r2SCAN gives monoclinic Ba4Fe3O9 [Cm] a density of 5.80 g/cm³ and a cohesive energy of 5.29 eV/atom. r2SCAN gives Sc3OsC4 [Immm] a volume of 12 Å³/atom. Experiment gives Sc3OsC4 (Immm) a volume of 11.51 Å³/atom (293 K, diffraction).